With PBE, we obtain for B2 RhGa in Pm-3m an E_form of -0.7 eV/atom. Measurements on it find a formation enthalpy of -146.4 kJ/mol (powder, high-temperature direct synthesis calorimetry).
With PBE, we obtain for monoclinic palladium(II) chloride in P21/c an E_form of -0.5 eV/atom. In experiments on PdCl2 (phase not stated), the formation enthalpy is -173.18 kJ/mol (298 K).
With LDA, we obtain for triclinic IrSBr5 in P-1 an E_form of -0.2 eV/atom.
With r2SCAN, we obtain for rhombohedral RbCr(CO3)2 in R-3 an E_form of -1.9 eV/atom.
Calculations on monoclinic Mn6P2N in C2/m with PBEsol yield an E_form of -0.4 eV/atom.
With r2SCAN, we obtain for hexagonal LaNiIr4 in P-6m2 an E_form of -0.4 eV/atom.
With HSE06, we obtain for T-yttrium tantalate in I41/a an E_form of -3.4 eV/atom. In the lab, YTaO4 (M' monoclinic, P2/c) shows a formation enthalpy of -2067 kJ/mol, or -3.571 eV/atom (powder, 298 K, oxide melt solution calorimetry with literature oxide enthalpies).
Calculations on monoclinic Ca4Ni2RuC5 in C2/m with r2SCAN yield an E_form of -0.2 eV/atom.
With r²SCAN+rVV10, we obtain for CsNa2BP2 in R-3m an E_form of -0.5 eV/atom.
With r2SCAN, we obtain for Co8P in Cmmm an E_form of 0.0 eV/atom.
With r2SCAN, we obtain for hexagonal barium titanium sulfide in P63/mmc an E_form of -1.9 eV/atom.
Calculations on TiBrCl in C2/m with r2SCAN yield an E_form of -1.6 eV/atom.
Calculations on tetragonal LaCoAl3 in I4mm (no spin) with r2SCAN yield an E_form of -0.4 eV/atom.
With r2SCAN, we obtain for NaHS in Ama2 an E_form of -0.8 eV/atom. Measurements on NaHS (R-3m) find a formation enthalpy of -236.4 kJ/mol (298 K).
With r2SCAN, we obtain for hexagonal Ba2HgAlSi2 in P-6m2 an E_form of -0.5 eV/atom.
Calculations on tetragonal Mg2SiS4 in I-42m with PBE yield an E_form of -1.1 eV/atom.